First-principles data

Task: estimate the GW (G₀W₀@PBEsol) result for CdSiO3 [R-3c].
Answer: calculated bandgap energy 4.02 eV
As measured, CdSiO3 (P21/c) has a band gap of 5.1 eV (powder, 10 K, synchrotron UV-VUV luminescence excitation edge).

Q: What does DFT (PBEsol) give for InAg [C2/m]?
A: The lowest zone-centre optic mode frequency (negative when imaginary) is 66.14 1/cm.

Task: estimate the DFT (PBE) result for a sheet of MoSe2 (uniaxial strain of +1.2% in the sheet plane, transverse to the shortest primitive vector).
Answer: electron affinity (EA) 3.93 eV

Q: What does DFT (PBEsol) give for HfTiCN [I-4m2]?
A: The V/N is 10.8 Å3/atom.

Q: What does DFT (PBEsol) give for Ru3PtNi3Ge4 [P3m1] (-2.25% biaxial strain in the (0001) plane, other dimensions held)?
A: The DOS near EF (about ±0.4 eV) is 0.672 states/eV per atom, the strain energy is 23.95 meV per atom and the mean in-plane stress (negative in compression) is -12.96 GPa.

Task: estimate the DFT (PBE) result for MgZnO2 [R-3m] (+2% biaxial strain in the (0001) plane).
Answer: V/N 10.2 Å3/atom

Task: estimate the DFT (PBEsol) result for L10 FeNi [P4/mmm] (-2% uniaxial strain along [110]).
Answer: mean lateral strain ε_lat 0.789 %

Q: What does DFT (r2SCAN) give for Si11C [Pm] (+0.5% biaxial strain parallel to (001))?
A: The V/N is 18.4 Å3/atom.

Q: What does DFT (LDA) give for TiNbN2 [P4/mmm]?
A: The formation energy is -1.71 eV per atom.

Q: What does r2SCAN+D3(BJ) give for a sheet of ordered In0.375Ga0.625Se?
A: The electron effective mass is 0.19 mₑ.

Task: estimate the PW91 result for Al2GaAsSb2 [Pm].
Answer: electron effective mass 0.04 mₑ

Q: What does PW91 give for wurtzite InSb [P63mc]?
A: The V/N is 36.3 Å3/atom.
Experiment gives InSb (F-43m) a volume of 33.85 Å³/atom (diffraction).

Task: estimate the DFT (PBE) result for Pb2CaSb2 [P-3m1] (remark: doubtful).
Answer: DOS near EF (about ±0.2 eV) 0.257 states/eV per atom

Task: estimate the MACE-MPA-0 (machine-learned potential) result for Zr2SrPbO6 [Amm2].
Answer: V/N 15.1 Å3/atom

Q: What does DFT (PBEsol) give for NbScO2 [R-3m]?
A: The DOS near EF (about ±0.2 eV) is 0.355 states/eV per atom and the mean Fermi velocity ⟨vF⟩ is 5.764 10⁵ m/s.

Q: What does PET-OMat-S (machine-learned potential) give for CdZn5S5Se [P3m1]?
A: The V/N is 21.7 Å3/atom.